cubic Ru2FeAl intermetallic in Fm-3m, no. 225, (110)-plane biaxial strain: -0.8% | DFT-PBEsol (remark: not the ground state) | density 9.325 g/cc | mean NN distance 2.533 Å | d_min(Al–first shell) 2.535 Å | distance from aluminum to the furthest atom in its first coordination sphere 2.555 Å | strain perpendicular to the (110) plane 0.543 %
monoclinic SrBi2O4 (strontium bismuth oxide) in C2/m, no. 12, external pressure of 1 GPa | r2SCAN+D3(BJ) | a 19.03 Å | lattice constant b 4.324 Å | lattice constant c 5.892 Å | density 7.813 g/cc | mean NN distance 2.132 Å | d_min(O–first shell) 2.014 Å; vs measured: SrBi2O4 (C2/m): a = 19.301, b = 4.356, c = 6.105 Å (X-ray powder diffraction, on the paper's own axes); SrBi2O4 (C2/m) at ambient pressure: density = 7.392 g/cm³ (from XRD lattice parameters)
monoclinic C4O2Se4 in P21/c, no. 14 | HSE06+D3 | a 4.180 Å | lattice constant b 12.19 Å | lattice constant c 8.071 Å | density 3.219 g/cc | mean NN distance 1.500 Å | angle between the a and c axes of the conventional cell 96.39 °
monoclinic Ca3Tl4Al2 intermetallic in C2/m, no. 12 | PET-MAD-S 1.6 (machine-learned potential) | bulk elastic modulus 40 GPa
BaMgF4 in Cmcm, +2% uniaxial strain along [010] | DFT-HSE06 | computed VBM–CBM gap 9.1 eV; vs measured: unstrained BaMgF4 (Cmc21): optical gap = 9.5 eV (absorption onset from transmission and excitation spectra)
Bi2SbSe4 in Imma | PET-OMat-S (machine-learned potential) (remark: without LO-TO splitting) | maximum zone-center phonon frequency (no LO-TO splitting) 157 1/cm
Ta2GaC MAX phase, (0001)-plane biaxial strain: -2% | PET-MAD-S 1.6 (machine-learned potential) | average volume per atom 14 Å^3/atom
CdTa2Mo in P4/mmm, on the lattice of CdZr2Mo | DFT (LDA) | DOS near EF (about ±0.2 eV) 0.470 states/eV per atom
hexagonal NbPd2Al intermetallic in P63/mmc, no. 194 | PET-OMAD-S (machine-learned potential) | formation energy -0.5 eV/atom
tetragonal PtInGa intermetallic in P4/nmm, no. 129 | PET-OMat-S (machine-learned potential) | elastic stiffness coefficient c44 21.76 GPa | isotropic Poisson ratio (VRH) 0.380 | longitudinal acoustic velocity (polycrystalline average) 3.393 km s⁻¹ | polycrystalline shear wave velocity 1.491 km s⁻¹ | elastic Debye temperature θD 183.6 K
tetragonal SnSi7 (tin silicide) in I-42m, no. 121 | GFN1-xTB (tight binding) | average volume per atom 23 Å^3/atom
rhombohedral Cd3HgZn4Se8 (cadmium mercury zinc selenide) in R3m, no. 160, external pressure of 4.5 GPa | Stillinger-Weber (force field) | average volume per atom 24 Å^3/atom
CdSiAs2 in Cm | MS-B86bl (remark: doubtful: it includes the strain energy of another functional's geometry) | energy relative to the ordered I-42d structure 184.1 meV per atom
monoclinic Fe2S3N in Cc, no. 9 | BEEF-vdW (remark: doubtful: it includes the strain energy of another functional's geometry) | energy relative to the ordered Pm structure -36.55 meV per atom
tetragonal SbSO in I4/mmm, no. 139 | DFT-HSE06 (remark: doubtful) | computed lowest direct band-gap energy E_dir 1.431 eV
CaScAg2Ge2 in P-3m1 | r2SCAN-L (remark: doubtful: it includes the strain energy of another functional's geometry) | formation energy -0.4 eV/atom